[PBE+D3(BJ)] trigonal Cd2AsBr (space group P3m1), (11-20) face, 8.9 Å film: EA = 4.15 eV
[PET-OMat-S (machine-learned potential)] tetragonal MgPd6Au (space group P4/mmm), Ni(Pd) (next to 4 Au and 8 Pd), 1 in 24: energy of substitution = 0.42 eV
[B3LYP] benitoite (BaTiSi3O9), Ba(i)^0, 28-atom cell: calculated highest occupied to lowest unoccupied eigenvalue gap = 1.599 eV
[PBE] hexagonal ScCrC2 (space group P6_3/mmc): mean atomic volume = 10.3 Å^3/atom
[HSE06@PBE] Janus SnSSe, two-dimensional crystal, 3 layers (remark: doubtful): ionisation energy = 6.82 eV
[SevenNet-0 (machine-learned potential)] rhombohedral strontium disilicide (space group R-3m), V(Sr)^0, 36-atom cell, Si-rich: formation energy E_f = 0.88 eV
[PBEsol] trigonal FeCoNi (space group P3m1): D(E) averaged from about 0.2 eV below to about 0.2 eV above E_F = 1.242 states/eV per atom, ⟨v_F⟩ = 2.453 10⁵ m/s, spin polarization P close to the Fermi level = -61.96 %, G_VRH = 64.75 GPa, aggregate Young's modulus Y (VRH) = 175.8 GPa, elastic constant C11 = 322.1 GPa; vs measured: FeCoNi (alloy, Fm-3m): Young's modulus = 174 GPa (isotropic average from single-crystal sound velocities); FeCoNi (fcc, Fm-3m): shear modulus = 62.1 GPa
[SevenNet-l3i5 (machine-learned potential)] tetragonal CdZn4Se5 (space group I-4m2): E_form = -0.69 eV atom⁻¹
[LDA] monoclinic WMoSTe3 (space group Cm), two-dimensional crystal, 2 layers (remark: doubtful): ionisation energy = 5.33 eV
[r2SCAN] monoclinic Ba3Pb7Ge2 (space group C2/m) (remark: doubtful: the cell and its end members may not have kept one structure): mixing enthalpy with respect to R-3m BaPb3 and R-3m BaGe3 = 21.31 meV atom⁻¹
[PBEsol] W2Mo3, thin film exposing the (100) face, about 13 Å thick ({211} on the underlying cubic axes): work function = 4.20 eV
[PBE] GeSb2SeTe3, Pb(Sb) (site 2 of 2) in a sheet, under +1% of biaxial strain in its plane, 1 in 8: calculated largest gap near E_F = 0.782 eV, calculated highest occupied to lowest unoccupied eigenvalue gap = 0.000 eV